Calculated properties

DFT-LDA predicts that Fe2NiAl3 (space group P4/mmm) has a net spin moment of 0.11 μB/atom. CAM-B3LYP gives Cs$_{2}$InBr$_{4}$Cl (space group I4mm, #107) a calculated E$_{g}$ of 6.53 eV. PET-OMat-S (machine-learned potential) gives GaAl2Sb3 (space group P63mc) a cell volume per atom of 30.2 Å3/atom. WC+SOC gives InMoIr$_{2}$ (space group P4/mmm, #123) (lattice parameters set to MgMoIr$_{2}$ values) a density of states within about 0.2 eV of the Fermi energy of 0.458 states/eV per atom and an average v$_{F}$ of 6.041 10⁵ m/s. DFT (r2SCAN) predicts that HgTe (space group P6$_{3}$/mmc, #194) (remark: doubtful: it relaxed to a cell whose proportions differ from the given one's by over 8%) has a cell volume per atom of 36.5 Å3/atom. When HgTe (F-43m) is measured, the volume is 33.70 Å³/atom (diffraction). vdW-DF-C09 predicts that Y$_{2}$CrPt$_{3}$Si$_{4}$ (space group P$\bar{4}$m2, #115) has a density of states within about 0.2 eV of the Fermi energy of 0.394 states/eV per atom, a near-E$_{F}$ spin polarization of -0.66 % and a largest on-site spin moment of 2.458 μ_B. MACE-MPA-0 (machine-learned potential) predicts that Y$_{5}$AsSe$_{4}$ (space group Immm, #71) has a heat of formation of -1.76 eV per atom. TM predicts that WMo2Se6 (space group P-6m2) (remark: doubtful: it includes the strain energy of another functional's geometry) has a heat of formation of -0.68 eV per atom. DFT (r2SCAN) predicts that CaZn$_{7}$O$_{12}$ (space group Im$\bar{3}$, #204) (biaxial ε$_{∥}$ = +2%, (001) plane) has a calculated E$_{g}$ of 0.00 eV. DFT (PBEsol) gives Mg$_{2}$LaSbO$_{6}$ (space group R3, #146) a c$_{13}$ of 66.00 GPa, a c$_{33}$ of 180.7 GPa, a c$_{44}$ of 59.24 GPa, a Poisson's ratio (Voigt–Reuss–Hill average) of 0.280, a longitudinal sound speed in the polycrystalline material of 6.075 km/s and a transverse acoustic velocity v$_{T}$ in polycrystalline form of 3.356 km/s. rMS-RPBEl gives PuIn$_{2}$ (space group P6/mmm, #191) (remark: not the ground state) a density of states within about 0.2 eV of the Fermi energy of 2.164 states/eV per atom, an average v$_{F}$ of 1.471 10⁵ m/s, a near-E$_{F}$ spin polarization of 72.94 % and a largest on-site spin moment of 5.574 μ_B. DFT-LDA predicts that Nb$_{2}$NiBi (space group P2$_{1}$/m, #11) has a density of states within about 0.2 eV of the Fermi energy of 0.869 states/eV per atom. rev-vdW-DF2 gives Mo$_{2}$S$_{2}$SeTe (space group P3m1, #156) (biaxial ε$_{∥}$ = -1%, (0001) plane) (remark: without LO-TO splitting) a highest Γ-point phonon frequency of 425 cm^-1. hybrid DFT (HSE06) predicts that CrPS$_{3}$ (space group C2/m, #12) has a largest on-site spin moment of 3.254 μ_B. DFT (PBEsol) predicts that Zr4Co3NiSi4 (space group Pm) has a cell volume per atom of 14.4 Å3/atom. PBEsol+DMFT gives HfNi$_{2}$Si$_{2}$ (space group I4/mmm, #139) a maximum PM-phase persistent d-shell moment of 0.044 μ_B, a max. instantaneous d moment of 0.963 μ_B and a mass enhancement factor of 1.137. DFT (PBEsol) gives Pb3MoO6 (space group C2/m) a cell volume per atom of 15.1 Å3/atom. r2SCAN+D3(BJ) gives LuSe$_{5}$ (space group Cmcm, #63) (biaxial ε$_{∥}$ = -1.5%, (010) plane) a calculated E$_{g}$ of 0.00 eV. DFT (PBEsol) predicts that CdMg$_{5}$S$_{6}$ (space group P3m1, #156) has a compression modulus of 59 GPa. r2SCAN+D3(BJ) gives C$_{2}$Cl$_{3}$N (space group P2$_{1}$/c, #14) (P = 1.5 GPa) a calculated density of 2.162 g cm⁻³, a mean distance to the closest neighbouring atom of 1.513 Å and a mean first-shell distance ⟨R⟩ for the Cl site of 1.774 Å. hybrid DFT (HSE06) predicts that ScCr2AlO6 (space group R3) (+0.8% uniaxial strain along [0001]) has a largest on-site spin moment of 2.617 μ_B. hybrid DFT (HSE06) gives Sc$_{3}$FeO$_{6}$ (space group Cmc2$_{1}$, #36) (FM) a largest on-site spin moment of 4.057 μ_B. DFT (PBEsol) predicts that CaLaSn$_{4}$ (space group F$\bar{4}$3m, #216) has a calculated E$_{g}$ of 0.00 eV. AM05 gives Cd$_{2}$TaN$_{3}$ (space group C2/m, #12) a calculated minimum direct energy gap of 1.152 eV. PET-OMat-S+D3(BJ) (machine-learned potential) predicts that HgZn$_{4}$S$_{5}$ (space group I$\bar{4}$, #82) has a frequency of the lowest Γ-point optical mode (negative values denote imaginary frequencies) of 56.56 cm^-1. DFT (PBEsol) gives Li$_{2}$BaCrO$_{4}$ (space group I$\bar{4}$2m, #121) a heat of formation of -2.22 eV per atom. SCAN+rVV10 gives Tl2NbO3F (space group I4mm) (-1% uniaxial strain along [100]) (remark: doubtful) a CBM effective mass of 0.48 m0. hybrid DFT (HSE06) gives Au$_{2}$BiSe (space group R$\bar{3}$m, #166) (remark: without LO-TO splitting) a highest Γ-point phonon frequency of 122 cm^-1. MS1 gives LaSiO (space group R-3m) a CBM effective mass of 0.36 m0. vdW-DF-cx predicts that WNi$_{4}$Al (space group F$\bar{4}$3m, #216) has a cell volume per atom of 11.8 Å3/atom. hybrid DFT (HSE06) gives Cd$_{2}$Zn$_{2}$SeTe$_{3}$ (space group Fmm2, #42) (Fmm2 atomic arrangement) a calculated E$_{g}$ of 1.63 eV. MACE-MPA-0 (machine-learned potential) gives Ti$_{3}$RuZn$_{2}$ (space group P4/mmm, #123) a heat of formation of -0.37 eV per atom.